Calculated properties

LDA gives PtCu (space group No. 221) an atomic volume of 12.8 Å3/atom.
PBEsol gives Ge3C (space group No. 115) (+2.4% biaxial strain in the (110) plane, other dimensions held) (remark: doubtful) a strain energy per atom of 13.21 meV/atom.
PET-OMat-S (machine-learned potential) predicts that FeMn3Zn4 (space group No. 123) has an E_f of 0.01 eV per atom.
PBEsol gives LiBi (space group No. 123) an a-axis length of 3.332 Å, a lattice parameter c of 4.141 Å, a density ρ of 7.800 g/cm³, an average nearest-neighbor distance ⟨d_NN⟩ of 3.136 Å, a min. Li–1NN distance of 3.136 Å and a maximum distance from Li to its first-shell neighbors of 3.332 Å. In experiments on LiBi (P4/mmm), a = 4.75 Å (L1_0, face-centred tetragonal cell) and the density is 7.43 g/cm³ (tetragonal, X-ray).
SevenNet-0 (machine-learned potential) predicts that ordered Hg0.125Mg0.875Te (space group No. 6) has a compression modulus of 36 GPa.
r2SCAN gives YLuTa2O8 (space group No. 3) an atomic volume of 12.1 Å3/atom.
PBE predicts that zinc metasilicate ilmenite (+0.75% uniaxial strain along [1-100]) has a strain energy per atom of 0.478 meV/atom and a σ_uniaxial (tensile > 0) of 2.154 GPa.
SevenNet-0 (machine-learned potential) predicts that antimony pentoxide (Sb2O5) (space group No. 14) (at 10 GPa) has an atomic volume of 11.1 Å3/atom. Measurements on Sb2O5 (C2/c) at ambient pressure find a volume of 11.37 Å³/atom (diffraction).
SCAN gives Sr2Ru2N3F3 (space group No. 42) a DOS within ~0.2 eV of E_F of 0.170 states/eV per atom.
PBEsol predicts that Y2Ga3AlN6 (space group P3m1) has an atomic volume of 10.9 Å3/atom.
PBE+D3 gives MgZnPI (space group P3m1) (at 8 GPa) a directional harmonic mean hole mass ⟨1/m_h*⟩⁻¹ of 0.588 m₀.
r2SCAN+D3(BJ) gives YTlO3 (space group No. 155) a wavenumber of the lowest-lying optical phonon at the Brillouin zone centre (negative if imaginary) of 104.9 cm⁻¹.